[r2SCAN] K2Cu9S6 (space group Cm): magnetization M = 0.00 μB per atom
[r2SCAN+rVV10] AsSiW(20-1) surface (space group C2/m): E_vac − E_F = 5.02 eV
[HSE06] KHf2N3 (space group P-3m1): calculated smallest direct gap = 3.56 eV
[r2SCAN] Si: the Si(001) surface with 4 O added, structure 1b1fb5: energy relative to the starting structure = -2.16 eV
[PBE] RbPd5 (space group P6/mmm), (11-20) surface: E_vac − E_F = 3.81 eV
[r2SCAN] Al2GeO6Sr (space group P-1): heat of formation = -2.89 eV per atom
[r2SCAN+rVV10] BeSiZr(10-11) surface (space group P63/mmc): γ_surf = 2.57 J/m2
[optB86b-vdW] Al2Ga2S5Se (space group Cm): magnetization M = 0.00 μB per atom
[VASP (PBEsol)] ZrC (B1) structure at a richness in carbon of 0.4: area fraction of {100} facets = 83.0 %, mean work function ⟨φ⟩ = 4.19 eV, workfunction spread = 137 meV, mean value of the surface stress = 2.48 N/m
[HSE06 multiphonon capture (equal parabolas, linear coupling) plus radiative capture] Mg-doped Al25Ga6In5N36: log10 of the capture coefficient for holes = -4.85 cm³/s
[r2SCAN] Co2Ga10HLu2 (space group I4mm), non-spin-polarized: theoretical density = 8.32 g/cc, energy of cohesion = 3.59 eV per atom, total DOS at the Fermi energy = 0.255 per eV per atom
[r2SCAN] Ir2Si2Y (space group I4/mmm): mean atomic volume = 16.4 Å³ per atom [experiment: Ir2Si2Y (P4/nmm): volume 16.12 Å³/atom (293 K, diffraction)]